Task: estimate the TASK result for CuSiSbS (R3m).
Answer: calculated band-gap energy 0.82 eV

Task: estimate the HSE06 result for CsNaSeF6 (P312) (+1% biaxial strain in the (0001) plane).
Answer: calculated band-gap energy 5.77 eV

Q: What does DD-PBE0+SOC give for Rb2LiAlF6 (P-3m1)?
A: The calculated band-gap energy is 13.10 eV.

Task: estimate the PBEsol result for SnSrO3 (R-3c).
Answer: calculated band-gap energy 1.87 eV
In experiments on SnSrO3 (perovskite, Pnma), the optical gap is 4.06 eV.

Q: What does r2SCAN give for MoW3S5Se3 (P3m1)?
A: The calculated band-gap energy is 0.77 eV.

Task: estimate the evGW0@PBEsol result for Pb2K2O3 (I213).
Answer: calculated band-gap energy 2.58 eV

Task: estimate the optB86b-vdW+U result for Zn6SeS5 (P31m).
Answer: calculated band-gap energy 2.40 eV

Q: What does HSE12s+SOC give for Lu4NO3 (Pm-3m) (fixed Sc4NO3 cell)?
A: The calculated band-gap energy is 0.00 eV.

Task: estimate the PBE0 result for GaIn3P3Sb (R3m) (+3% strain along the [1-100] axis, no transverse cell relaxation).
Answer: calculated band-gap energy 1.11 eV

Task: estimate the HSE06 result for TiZr4 (I4/m).
Answer: calculated band-gap energy 0.00 eV

Q: What does HSE06 give for TiGeO4 (Cmmm)?
A: The calculated band-gap energy is 2.88 eV.

Task: estimate the MS2 result for WP2 (Cmc21) (+2% biaxial strain in the (100) plane, other dimensions held).
Answer: calculated band-gap energy 0.00 eV
Measurements on unstrained WP2 (Cmc21) find a band gap of 0 eV (a metal, no gap).

Task: estimate the LAK result for RhKO2 (R-3m).
Answer: calculated band-gap energy 1.91 eV

Task: estimate the HSE12s+SOC result for BaSrSb (P4/nmm).
Answer: calculated band-gap energy 0.00 eV

Q: What does PBEsol give for SnInAg (Amm2)?
A: The calculated band-gap energy is 0.00 eV.

Q: What does evGW0@r²SCAN give for MgCa2Te3 (P-3m1)?
A: The calculated band-gap energy is 3.21 eV.

Q: What does PBEsol+D3(BJ) give for Hg4PbTe3Se2 (C2/m)?
A: The calculated band-gap energy is 0.00 eV.

Task: estimate the LDA result for Ag8Al (I4/mmm) (-3% biaxial strain in the (110) plane).
Answer: calculated band-gap energy 0.00 eV

Task: estimate the HSE06 result for In9Mo2Nb (Fmmm).
Answer: calculated band-gap energy 0.00 eV

Task: estimate the HSE06 result for GaCdPSe (R3m).
Answer: calculated band-gap energy 1.52 eV

Q: What does DD-PBE0 give for CdAg2I4 (P-42m)?
A: The calculated band-gap energy is 3.32 eV.

Q: What does GAM give for BaMgTl2Cl6 (R-3)?
A: The calculated band-gap energy is 4.22 eV.

Q: What does optB86b-vdW give for BiLaNa2S4 (P2/m) (+1% strain applied along the [100] axis)?
A: The calculated band-gap energy is 1.90 eV.

Task: estimate the DD-r²SCANH result for HfSeH2 (R3m) (under biaxial strain of -0.75% in the (0001) plane).
Answer: calculated band-gap energy 1.09 eV